First-principles data

* monoclinic CoP2 in P2_1/c: HSE06 hybrid DFT calculated E_gap 0.57 eV [measured: band gap 0.34 eV (powder, temperature dependence of resistivity)]
* tetragonal PbTiO3 in P4mm, on the r2SCAN structure: TASK calculated E_gap 2.66 eV
* rocksalt CsH: MS2 elastic tensor component C33 23.3 GPa, elastic tensor component C44 5.3 GPa, elastic tensor component C66 5.3 GPa
* IrSb3 in Im-3, on the r2SCAN structure: HSE06 with spin-orbit coupling calculated smallest valence-to-conduction band separation at the same k-point 0.69 eV
* perovskite NdScO3: LAK incompressibility 170 GPa
* galena (PbS) in Fm-3m: PET-OMat, harmonic, on a structure that the potential relaxed and DFT didn't (remark: without LO-TO splitting) highest-frequency Γ mode without LO–TO splitting 43 cm^-1 [measured: highest zone-centre phonon 65 cm⁻¹ (at 300 K)]
* NaGe3P3 in Pmc21, on the r2SCAN structure: G₀W₀@r2SCAN calculated E_gap 2.03 eV [measured: optical gap 2.06 eV (at an unstated temperature, by diffuse reflectance)]
* hcp Tl: r2SCAN0 incompressibility 35 GPa [measured: bulk modulus 35.9 GPa (300 K)]
* Zn2MoO4(SeO3) in P21: PBE+U volume 15.1 Å^3/atom [measured: volume 13.87 Å³/atom (293 K, diffraction)]
* tetragonal Fe2As in P4/nmm: HSE06+D3 μ_spin(Fe) 3.09 Bohr magnetons [measured: ordered moment 1.28 μB (Cu2Sb type, for Fe, M(I) site)]
* SrO2 in I4/mmm: HSE06 hybrid DFT formation enthalpy -1.91 eV per atom [measured: formation enthalpy -153.6 kcal/mol (298 K)]
* tetragonal LaCoGe3 in I4mm: rVV10 μ_spin(Co) 0.00 Bohr magnetons
* double perovskite Cs2NaFeCl6: BLYP cell length a 10.729 Å [measured: a = 10.333 Å (X-ray powder diffraction)]
* B11 ZrAg in P4/nmm: HSE06 hybrid DFT volume 20.0 Å^3/atom [measured: volume 19.85 Å³/atom (diffraction)]
* ε-FeSi in P213: PBE0 μ_spin(Fe) 2.01 Bohr magnetons
* wurtzite BeO in P63mc: revPBE+D3 longitudinal sound velocity 11.9 km/s, transverse sound velocity vt 7.23 km/s, Debye temperature θD 1252 K [measured: longitudinal speed of sound 12.05 km/s (bromellite, polycrystal, 298 K, ultrasonic interferometry), transverse speed of sound 7.41 km/s (298 K), Debye temperature 1173 K (approximate)]
* L21 Ni2NbAl: DFT (PBE) net spin moment 0.00 Bohr magnetons per atom
* orthorhombic perovskite LaScO3: revPBE+D3 cell length a 5.792 Å, cell parameter along the b axis 8.083 Å, cell parameter along the c axis 5.666 Å [measured: a = 5.791, b = 8.095, c = 5.68 Å (diffraction, on the paper's own axes)]
* cubic Heusler Ni2MnGa: B3LYP net spin moment 1.36 Bohr magnetons per atom [measured: saturation moment per atom 1.04 μB (L21, spontaneous magnetisation at 4.2 or 5 K)]
* orthorhombic CeNiC2 in Amm2: r2SCANh elastic tensor component C33 268 GPa, elastic tensor component C44 120 GPa, elastic tensor component C66 77.0 GPa
* γ-CuBr in F-43m: PBE+D3 ion-clamped dielectric constant 6.21 [measured: electronic permittivity 4.4 (optical dielectric constant)]
* MnPSe3 in R-3: r2SCAN+D3 (remark: D3 may have made this false) μ_spin(Mn) 4.38 Bohr magnetons [measured: ordered moment 4.67 μB (for Mn, give or take 0.15, at 15 K, by neutron total scattering, on a powder)]
* hcp Ho: MS2 cell length a 3.549 Å, cell parameter along the c axis 5.505 Å [measured: a = 3.578, c = 5.618 Å (hcp, 297 K)]
* α-NaVO3 in C2/c: AM05 volume 14.7 Å^3/atom [measured: NaVO3 (Cc): volume 13.74 Å³/atom (diffraction)]
* RbSn2Br5 in I4/mcm: MS2 calculated smallest valence-to-conduction band separation at the same k-point 2.92 eV [measured: band gap 3.08 eV (powder, diffuse reflectance)]
* periclase (MgO): revPBE+D3 cell length a 4.197 Å [measured: a = 4.2 Å (rock salt, powder XRD)]
* monoclinic Ca5(BO3)3F in Cm: vdW-DF3-opt2 formation enthalpy -3.20 eV per atom
* CdI2-type MnI2: r2SCAN+D3 (remark: D3 may have made this false) cell length a 4.120 Å, cell parameter along the c axis 6.846 Å [measured: a = 4.146, c = 6.829 Å (CdI2 type, 298 K)]
* Mn2Mo3O8 in P63mc: DFT (PBE) volume 11.6 Å^3/atom [measured: volume 11.50 Å³/atom (diffraction)]
* orthorhombic ErSi in Cmcm: MS2 formation enthalpy -0.78 eV per atom
* tetragonal Gd2CuO4 in I4/mmm: DFT (PBEsol) (remark: in its own antiferromagnetic order) net spin moment 0.00 Bohr magnetons per atom
* monoclinic K2EuSiSe5 in P2_1/c: DFT-LDA volume 26.1 Å^3/atom [measured: volume 28.44 Å³/atom (171 K, diffraction)]